First-principles data

## Li3CdSc8Ni4 in I4/mmm
r2SCAN results
formation energy from the elements: -0.26 eV/atom

## monoclinic ordered W0.5Mo0.5CrC in Pm, no. 6
rMS-RPBEl results
formation energy from the elements: 0.02 eV/atom

## trigonal ordered In0.75Al0.25Sb0.5As0.5 in P3m1, no. 156
optB86b-vdW results
formation energy from the elements: -0.13 eV/atom

## monoclinic NaHSe in C2/m, no. 12
HSE06+D3(BJ) results
remark: doubtful: it includes the strain energy of another functional's geometry
formation energy from the elements: -0.61 eV/atom
expt.: NaHSe (II, R-3m): formation enthalpy = -27.8 kcal/mol

## monoclinic C2H12Ga2N2 in P21/c, no. 14
r2SCAN+D3(BJ) results
formation energy from the elements: -0.12 eV/atom

## HfGeW2Si2 in Amm2
r2SCAN+SOC results
remark: doubtful: it includes the strain energy of another functional's geometry
formation energy from the elements: 0.12 eV/atom

## Sr3Mg2Ag2Bi4 in P-3m1
r2SCAN+D3(BJ) results
remark: doubtful: it includes the strain energy of another functional's geometry
formation energy from the elements: -0.73 eV/atom

## monoclinic MoSe2 in P21/m, no. 11
rev-vdW-DF2 results
formation energy from the elements: -0.56 eV/atom
expt.: MoSe2 (P63/mmc): formation enthalpy = -234.2 kJ/mol, or -0.8091 eV/atom (powder, 298.15 K, fluorine-combustion calorimetry)

## monoclinic NiPd5In4 in C2/m, no. 12
PET-OMat-S (machine-learned potential) results
formation energy from the elements: -0.29 eV/atom

## tetragonal Ca2CoO2Cl2 in I4/mmm, no. 139
rev-vdW-DF2 results
formation energy from the elements: -2.26 eV/atom

## ZnSi2O5 in C2/c
PBEsol results
formation energy from the elements: -2.39 eV/atom

## tetragonal IrCuZnGa in I-4m2, no. 119
PBEsol results
formation energy from the elements: -0.24 eV/atom